| Compound | Symmetry | Case | Theory | Result | measured |
|---|---|---|---|---|---|
| K₂AgBi | Cmcm | - | DD-RSH-CAM with spin-orbit coupling | theoretical DD-RSH-CAM minimum direct gap minus fundamental gap 0.11 eV | - |
| Na₂CdF₄ | P2₁/c | - | r2SCAN | E_f -2.71 eV atom⁻¹ | - |
| CsZn₄P₃ | P4/mmm | - | r2SCAN | ε_∞ (r2SCAN) 8.66 | - |
| Sn₃S₁₃ | Cm | - | r2SCAN+rVV10 | E_f -0.26 eV atom⁻¹ | - |
| BaSrCaP₂ | P3m1 | - | r2SCANh | volume 32.7 A^3/atom | - |
| Ni₅V₂O₁₂ | P1̄ | - | r2SCAN+rVV10 | maximum local moment m_max 1.61 Bohr magnetons; μ_0M 0.00 T; energy of the lowest non-ferromagnetic order relative to the ferromagnetic state -17 meV per magnetic atom | - |
| BaBeTe2 | C2/c | - | HSE06 | theoretical E_g^dir 2.62 eV | - |
| Rb₂NbSCl₅ | P4mm | - | r2SCANh | E_f -1.76 eV atom⁻¹ | - |
| anti-Ruddlesden-Popper Ba₄Sb₂O | I4/mmm | - | AFQMC on cohesion (with the RPA's size correction) | cohesive energy from auxiliary-field quantum Monte Carlo 4.00 eV atom⁻¹; relative correlation contribution to the cohesive energy 40 % | - |
| K2Sr2CuO2F4 | I4/mmm | - | r2SCAN | volume 16.0 A^3/atom | - |
| Y₂CoAg | Fm3̄m | - | PBE | density ρ 6.65 g/cm³; cohesive energy 4.17 eV atom⁻¹; D(E_F) 0.74 per eV per atom | - |
| SrCa₂TeO₆ | P1̄ | - | r2SCAN | volume 13.5 A^3/atom | - |
| BeB₂C₂ | Pmc2₁ | - | r2SCAN | E_f -0.14 eV atom⁻¹ | - |
| Mg₂Br₃Cl | R3̄m | no spin | r2SCAN+rVV10 | volume 41.3 A^3/atom | - |
| Ca4OF6 | P63mc | - | r2SCAN+rVV10 | E_f -4.00 eV atom⁻¹ | - |
| tetragonal hafnium dioxide | - | - | HSE06 | theoretical bandgap energy 6.35 eV | HfO2 (phase not stated): band gap = 6.0 eV (gate dielectric) |
| CdAsO2Cl | P1 | - | HSE06+D3, of the electrons alone, at long wavelengths | n 1.868; refractive index anisotropy (Δn) 0.144 | - |
| NiCuAl₂ | Fm3̄m | - | r2SCAN | magnetic moment per atom 0.00 μB/atom | - |
| RhPtGe | Pnma | - | r2SCAN | density ρ 14.07 g/cm³; cohesive energy 5.44 eV atom⁻¹; D(E_F) 0.49 per eV per atom | - |
| IrBeSi | Pnma | - | r2SCAN | E_f -0.58 eV atom⁻¹ | - |
| GdAuAl | P6̄2m | - | r2SCAN | density ρ 9.97 g/cm³; formation energy with respect to competing phases -34 meV/atom; cohesive energy 4.50 eV atom⁻¹; D(E_F) 0.40 per eV per atom | - |
| Sr₂HfZrO₆ | C2/m | - | r2SCAN | E_f -3.62 eV atom⁻¹ | - |
| FeScSi₂O₇ | C2 | - | r2SCAN+U | volume 11.1 A^3/atom | - |
| VO(PO4) | P4/nmm | - | r2SCAN+rVV10 | volume 11.3 A^3/atom | VO(PO4) (Pnma): volume = 11.87 Å³/atom (diffraction) |